GGA-PBEsol run on SrS₃ [P4̄2₁m] finished: heat of formation = -1.11 eV atom⁻¹
GGA-PBEsol run on PtIr2Cu3 [P-6m2] finished: average DOS within approximately ±0.2 eV of the Fermi level = 1.087 states/eV per atom, Hill-averaged shear modulus GH = 89.35 GPa, VRH Young's modulus = 239.8 GPa, stiffness matrix element C11 = 442.3 GPa, stiffness matrix element C12 = 211.7 GPa, stiffness matrix element C13 = 152.8 GPa
SevenNet-l3i5 (machine-learned potential) run on HgZnBeTe₃ [Cc] finished: lowest ω_opt(Γ) (< 0 if imaginary) = 29.14 cm^-1
HSE06 run on RuCrNbTa [P4mm] finished: cell volume per atom = 15.0 Å³/atom
PET-OMAD-S (machine-learned potential) run on HfSeH₂ [R3m] finished: lowest ω_opt(Γ) (< 0 if imaginary) = 184.3 cm^-1
GGA-PBEsol run on ordered In₀.₅Al₀.₅Sb [P3m1], -1.5% (0001) biaxial strain finished: cell volume per atom = 31.1 Å³/atom
PET-MAD-S 1.6 (machine-learned potential) run on polar orthorhombic HfO₂ [Pca2₁], -2% [010] uniaxial strain finished: cell volume per atom = 11.0 Å³/atom [experimental value: unstrained HfO2 (P21/c): volume 11.53 Å³/atom (diffraction)]
r2SCANh run on TlBiS2 [R-3m], at 1 GPa finished: theoretical electronic band gap = 1.00 eV [experimental value: TlBiS2 (R-3m) at ambient pressure: band gap 0.4 eV]
r2SCAN+D4 run on AgRb₂Sb [Cmcm] finished: electron band mass = 0.51 m0
BLYP run on SnNiSrGe₂ [I4mm] finished: heat of formation = -0.34 eV atom⁻¹
PET-MAD-S 1.6 (machine-learned potential) run on KTlF₂ [R3̄m] finished: cell volume per atom = 20.2 Å³/atom
PET-OMAD-S (machine-learned potential) run on ordered Rb₀.₅Na₀.₅AgSe [P3̄m1] finished: cell volume per atom = 24.8 Å³/atom
CHGNet 0.3.0+D3(BJ) (machine-learned potential) run on AuO2F6 [P-1], at 2 GPa (remark: without LO-TO splitting) finished: highest Γ-point phonon frequency = 1832 cm^-1
HSE06 run on YAg₂CsCl₆ [R3̄] finished: theoretical Eg^dir = 4.733 eV, Hill-averaged shear modulus GH = 4.54 GPa, VRH Young's modulus = 12.25 GPa, stiffness matrix element C11 = 24.36 GPa, stiffness matrix element C12 = 13.03 GPa, stiffness matrix element C13 = 7.95 GPa
HSE06 run on Ru₃Ti₂Zr [P4/mmm] (remark: doubtful: it includes the strain energy of another functional's geometry) finished: heat of formation = -0.93 eV atom⁻¹
r²SCAN run on LaSeO3F [P-1], -1.5% uniaxial strain along [001] finished: unit-cell parameter a = 4.698 Å, cell parameter along the b axis = 6.828 Å, c-axis lattice parameter = 7.293 Å, mass density = 4.092 g/cm^3, ⟨dNN⟩ = 1.911 Å, shortest F–neighbor distance in the first coordination shell = 2.347 Å